First-principles data

TaNb3C4 in Pmm2 (+1.2% biaxial strain in the (100) plane) was studied in r2SCAN, where its density of states within about 0.4 eV of the Fermi energy equals 0.219 states/eV per atom.
TiZrNbHfO8 in #82 (under biaxial strain of +1.2% in the (001) plane) was studied in PBE (remark: doubtful), where its density of states within about 0.4 eV of the Fermi energy equals 0.343 states/eV per atom, its near-EF spin polarization equals 30.16 % and its strain energy equals 4.166 meV atom⁻¹.
IrRuO4 in #14 (under biaxial strain of -1.5% in the (001) plane) was studied in vdW-DF, where its density of states within about 0.4 eV of the Fermi energy equals 0.568 states/eV per atom.
Within LAK, Bi2La in #64 is found to have a density of states within about 0.4 eV of the Fermi energy of 0.364 states/eV per atom.
CuNiPtMo9 in #99 (under biaxial strain of +0.8% in the (001) plane) was studied in PBEsol, where its density of states within about 0.4 eV of the Fermi energy equals 0.772 states/eV per atom, its strain energy equals 1.317 meV atom⁻¹ and its mean in-plane stress (negative in compression) equals 1.483 GPa.
Ga6Fe6Mg in #191 was studied in PBE, where its density of states within about 0.4 eV of the Fermi energy equals 0.497 states/eV per atom, its near-EF spin polarization equals -27.83 % and its largest local spin magnetic moment μ_spin equals 1.835 μB.
Au3Li2Cl6 in #12 was studied in optB88-vdW (remark: doubtful: the average over energy may be far from the value at the Fermi level itself, and can even change the other way), where its density of states within about 0.4 eV of the Fermi energy equals 0.386 states/eV per atom.
Within LDA, WMg14Ca in #187 is found to have a density of states within about 0.4 eV of the Fermi energy of 0.601 states/eV per atom.
PtMg2 in #180 (fixed Mg2Ni cell) was studied in PBEsol, where its density of states within about 0.4 eV of the Fermi energy equals 0.350 states/eV per atom.
Within vdW-DF-cx, PdFe2Ru in #123 (remark: doubtful) is found to have a density of states within about 0.4 eV of the Fermi energy of 1.221 states/eV per atom and a largest local spin magnetic moment μ_spin of 2.984 μB.
Within LDA, ordered W0.75Mo0.25Se0.75Te1.25 in #6 is found to have a density of states within about 0.4 eV of the Fermi energy of 0.284 states/eV per atom.
Within LDA, NaGe5 in #113 is found to have a density of states within about 0.4 eV of the Fermi energy of 0.198 states/eV per atom.
Within LDA, La3Fe2AlO9 in Cmmm is found to have a density of states within about 0.4 eV of the Fermi energy of 0.300 states/eV per atom, a near-EF spin polarization of -57.33 % and a largest local spin magnetic moment μ_spin of 2.855 μB.
InCuNi in #156 was studied in r2SCAN, where its density of states within about 0.4 eV of the Fermi energy equals 0.479 states/eV per atom.
Within WC, PtNi3Ge4 in P21/m is found to have a density of states within about 0.4 eV of the Fermi energy of 0.342 states/eV per atom.
Within PBEsol, SnInAu in #38 (uniaxial strain ∥ [001]: -1%) is found to have a density of states within about 0.4 eV of the Fermi energy of 0.373 states/eV per atom, a strain energy of 0.627 meV atom⁻¹ and a uniaxial stress (tension positive) of -0.519 GPa.
Hf3V2S2Se8 in P3m1 (+0.8% uniaxial strain along [1-100]) was studied in PBE+D3(BJ) (remark: doubtful: the run may have ended in a false, metastable or unconverged electronic or spin state), where its density of states within about 0.4 eV of the Fermi energy equals 0.473 states/eV per atom, its near-EF spin polarization equals 23.82 %, its largest local spin magnetic moment μ_spin equals 1.224 μB, its strain energy equals 13.20 meV atom⁻¹ and its uniaxial stress (tension positive) equals 1.270 GPa.
Within rev-vdW-DF2, Al3B3N5As in P3m1 (on the lattice of Al3B3N5P) is found to have a density of states within about 0.4 eV of the Fermi energy of 0.181 states/eV per atom.
ordered Ta0.25Nb0.75Se2 in #12 (under 5 GPa pressure) was studied in LDA, where its density of states within about 0.4 eV of the Fermi energy equals 0.668 states/eV per atom.
Within r2SCAN+rVV10, PdNiGeSi in Pm (at 6 GPa) is found to have a density of states within about 0.4 eV of the Fermi energy of 0.258 states/eV per atom.
MoTaS2Se2 in #156 was studied in rev-vdW-DF2, where its density of states within about 0.4 eV of the Fermi energy equals 0.352 states/eV per atom.
HfMn6Sn6 in P6/mmm (+0.75% uniaxial strain along [0001]) was studied in PBEsol, where its density of states within about 0.4 eV of the Fermi energy equals 0.550 states/eV per atom, its near-EF spin polarization equals -2.62 %, its largest local spin magnetic moment μ_spin equals 2.269 μB, its strain energy equals 0.616 meV atom⁻¹ and its uniaxial stress (tension positive) equals 1.864 GPa. Experiment gives unstrained HfMn6Sn6 (P6/mmm) an ordered moment of 2.18 μB (for Mn, at 2 K, by neutron diffraction).
Within r2SCAN, Pt4Ni4Pd3Si5 in Pm (+1.5% shear strain between [010] and [001]) is found to have a density of states within about 0.4 eV of the Fermi energy of 0.456 states/eV per atom.
CsMo2O6 in Fd-3m was studied in optB86b-vdW, where its density of states within about 0.4 eV of the Fermi energy equals 0.466 states/eV per atom, its near-EF spin polarization equals 39.49 % and its largest local spin magnetic moment μ_spin equals 0.375 μB.